{"formula": "Rb2MnCl5", "sg": "P4/mmm", "xc": "r²SCAN+U+rVV10", "average volume per atom [Å³ per atom]": 29.5}
{"formula": "ZrFeSiH", "sg": "P4/mmm", "xc": "DFT (r2SCAN)", "average volume per atom [Å³ per atom]": 12.3}
{"formula": "AsGd2Te", "sg": "I41/amd, #141", "xc": "DFT (r2SCAN)", "average volume per atom [Å³ per atom]": 27.9}
{"formula": "Ni2PtO4", "sg": "Cmmm", "xc": "r²SCAN+U", "average volume per atom [Å³ per atom]": 10.9}
{"formula": "MgNi4Th", "sg": "F-43m, #216", "xc": "DFT (r2SCAN)", "average volume per atom [Å³ per atom]": 14.6}
{"formula": "Cs3P7", "sg": "R32", "xc": "r²SCAN+rVV10", "average volume per atom [Å³ per atom]": 33.8}
{"formula": "CoPb3Pd2Y3", "sg": "P-62m, #189", "xc": "DFT (r2SCAN)", "average volume per atom [Å³ per atom]": 21.8}
{"formula": "GeScY", "sg": "I4/mmm, #139", "xc": "DFT (r2SCAN)", "average volume per atom [Å³ per atom]": 23.2}
{"formula": "Ag5Sb2Sm", "sg": "P4/nmm, #129", "xc": "DFT (r2SCAN)", "average volume per atom [Å³ per atom]": 21.3}
{"formula": "AlOs5Zr4", "sg": "P4/mmm, #123", "xc": "DFT-PBE", "average volume per atom [Å³ per atom]": 16.9}
{"formula": "KYW2O8 (potassium yttrium tungstate)", "sg": "C2/c, #15", "xc": "DFT (r2SCAN)", "average volume per atom [Å³ per atom]": 13.2, "lab value": "volume 13.10 Å³/atom (diffraction)"}
{"formula": "Re4Os5Pd", "sg": "Amm2", "xc": "DFT (r2SCAN)", "average volume per atom [Å³ per atom]": 14.3}
{"formula": "CuTiZr", "sg": "I4mm, #107", "xc": "DFT (r2SCAN)", "average volume per atom [Å³ per atom]": 17.2}
{"formula": "P2Sc", "sg": "C2/m, #12", "xc": "DFT (r2SCAN)", "average volume per atom [Å³ per atom]": 19.0}
{"formula": "Ba(OH)F·2H2O", "sg": "P4/nmm, #129", "xc": "r²SCAN+rVV10", "average volume per atom [Å³ per atom]": 10.3}
{"formula": "pyrite-type cobalt phosphosulfide", "xc": "DFT-PBE", "average volume per atom [Å³ per atom]": 13.2}
{"formula": "double perovskite La2NaO6Ta", "xc": "DFT-PBE", "average volume per atom [Å³ per atom]": 14.3}
{"formula": "α-AgVO3", "sg": "C2/c", "xc": "r²SCAN+U", "average volume per atom [Å³ per atom]": 14.5, "lab value": "volume 14.08 Å³/atom (diffraction)"}
{"formula": "Cl2TeTh", "sg": "Cmc21, #36", "xc": "r²SCAN+rVV10", "average volume per atom [Å³ per atom]": 30.4}
{"formula": "ZrH (zirconium monohydride)", "sg": "Fd-3m, #227", "xc": "DFT (r2SCAN)", "average volume per atom [Å³ per atom]": 12.7, "lab value": "ZrH (P42/mmc): volume 13.01 Å³/atom (diffraction)"}
{"formula": "AsCFe2Th", "sg": "Cmcm, #63", "xc": "DFT (r2SCAN)", "average volume per atom [Å³ per atom]": 15.3}
{"formula": "Br2Cl7Cr2Cs3", "sg": "Cm, #8", "xc": "r²SCAN+U", "average volume per atom [Å³ per atom]": 30.5}
{"formula": "B20 nickel monosilicide", "xc": "DFT (r2SCAN)", "average volume per atom [Å³ per atom]": 11.1, "lab value": "NiSi (Pnma): volume 12.09 Å³/atom (diffraction)"}
{"formula": "antifluorite potassium telluride", "xc": "DFT-PBE", "average volume per atom [Å³ per atom]": 46.5, "lab value": "volume 46.50 Å³/atom (diffraction)"}